First-principles data

Task: estimate the MACE-MPA-0 (machine-learned potential) result for ZnSb2 (Pa-3).
Answer: cell volume per atom 25.5 Å³ per atom

Q: What does SevenNet-l3i5 (machine-learned potential) give for GeSi4C5 (R3m)?
A: The cell volume per atom is 10.8 Å³ per atom.

Task: estimate the DFT-PBEsol result for B2 AgF (-2% biaxial strain in the (001) plane).
Answer: cell volume per atom 12.7 Å³ per atom
In experiments on unstrained AgF (Fm-3m), the volume is 14.89 Å³/atom (diffraction).

Q: What does DFT-PBE give for ZnCdTe2 (P3m1)?
A: The cell volume per atom is 32.9 Å³ per atom.

Task: estimate the DFT-PBE result for PbCsIF2 (P4/mmm).
Answer: cell volume per atom 33.6 Å³ per atom

Task: estimate the SevenNet-l3i5 (machine-learned potential) result for FeCo2 (R3m) (+3% biaxial strain in the (10-10) plane).
Answer: cell volume per atom 12.2 Å³ per atom

Task: estimate the DFT-PBE result for anatase-type ZrO2.
Answer: cell volume per atom 14.6 Å³ per atom
Measurements on ZrO2 (P21/c) find a volume of 11.73 Å³/atom (298 K, diffraction).

Q: What does PET-OMat-S (machine-learned potential) give for Ta2NbZrSi4 (Pmmm) (at 6 GPa)?
A: The cell volume per atom is 15.8 Å³ per atom.

Task: estimate the r2SCAN+D4 result for GaN.
Answer: cell volume per atom 11.3 Å³ per atom
Experimentally, it has a volume of 11.52 Å³/atom (diffraction).

Q: What does PBE+U give for YRb3F6 (I4/mmm)?
A: The cell volume per atom is 23.7 Å³ per atom.
In the lab, it shows a volume of 20.16 Å³/atom (diffraction).

Task: estimate the r2SCAN+D3(BJ) result for ordered TiS0.5SeTe0.5 (P3m1).
Answer: cell volume per atom 22.8 Å³ per atom

Q: What does PET-OMat-S+D3(BJ) (machine-learned potential) give for KH2PO3S (Cm)?
A: The cell volume per atom is 14.1 Å³ per atom.
As measured, it has a volume of 14.40 Å³/atom (293 K, diffraction).

Q: What does DFT-PBEsol give for NaAg2BiTe4 (I-42m)?
A: The cell volume per atom is 35.0 Å³ per atom.

Q: What does WC give for ordered In0.5Al0.5As (P4/mmm)?
A: The cell volume per atom is 20.6 Å³ per atom.

Task: estimate the MACE-MPA-0 (machine-learned potential) result for NbSiO4 (P2) (remark: doubtful: it relaxed to a cell whose proportions differ from the given one's by over 8%).
Answer: cell volume per atom 18.3 Å³ per atom

Q: What does PET-OMAD-S (machine-learned potential) give for MgO (-2.4% biaxial strain in the (111) plane)?
A: The cell volume per atom is 9.0 Å³ per atom.
Experiment gives unstrained MgO (Fm-3m) a volume of 9.34 Å³/atom (296 K, diffraction).

Q: What does DFT (LDA) give for Zn2PbPSb (P4mm) (at 1 GPa)?
A: The cell volume per atom is 23.1 Å³ per atom.

Task: estimate the PET-OMAD-S (machine-learned potential) result for Ni3PdGeSi3 (Pm) (+1% biaxial strain in the (100) plane).
Answer: cell volume per atom 13.0 Å³ per atom

Q: What does DFT-PBEsol give for GaScYN3 (P3m1) (-1% uniaxial strain along [11-20])?
A: The cell volume per atom is 11.6 Å³ per atom.

Task: estimate the DFT (LDA) result for ordered Sc0.6In0.2Al0.2N (R3m) (+1.2% biaxial strain in the (0001) plane).
Answer: cell volume per atom 10.8 Å³ per atom

Task: estimate the SevenNet-l3i5 (machine-learned potential) result for Ca2CdNiO6 (P4/mmm).
Answer: cell volume per atom 12.7 Å³ per atom

Task: estimate the DFT-PBE result for Rb4PtPdF12 (R-3m) (at 1.5 GPa).
Answer: cell volume per atom 17.5 Å³ per atom

Q: What does PET-OMAD-S+D3(BJ) (machine-learned potential) give for 3R-MoSSe (R3m)?
A: The cell volume per atom is 17.3 Å³ per atom.

Task: estimate the PW91 result for WC-type CrC (P-6m2) (-1% biaxial strain in the (0001) plane).
Answer: cell volume per atom 8.2 Å³ per atom

Task: estimate the r2SCAN+D3(BJ) result for BiMgKH6 (P3m1).
Answer: cell volume per atom 15.3 Å³ per atom

Task: estimate the DFT-PBEsol result for NbCr2 (P63/mmc).
Answer: cell volume per atom 13.5 Å³ per atom
Measurements on NbCr2 (Fd-3m) find a volume of 14.13 Å³/atom (diffraction).

Task: estimate the SCAN result for TaMgO3 (Pm-3m).
Answer: cell volume per atom 12.4 Å³ per atom

Task: estimate the MACE-MPA-0 (machine-learned potential) result for HfTi2BaO6 (P4/mmm).
Answer: cell volume per atom 12.2 Å³ per atom

Q: What does MACE-MPA-0 (machine-learned potential) give for CoTiGe (P-62m) (-0.75% biaxial strain in the (0001) plane)?
A: The cell volume per atom is 13.7 Å³ per atom.

Q: What does DFT (r2SCAN) give for SnPI (Cm)?
A: The cell volume per atom is 32.1 Å³ per atom.

Q: What does DFT-PBE give for α-Zn3P2?
A: The cell volume per atom is 18.8 Å³ per atom.
Experiment gives it a volume of 18.59 Å³/atom (diffraction).

Q: What does PET-OMat-S (machine-learned potential) give for ordered Zr1.5Ti1.5Hg (R32)?
A: The cell volume per atom is 19.9 Å³ per atom.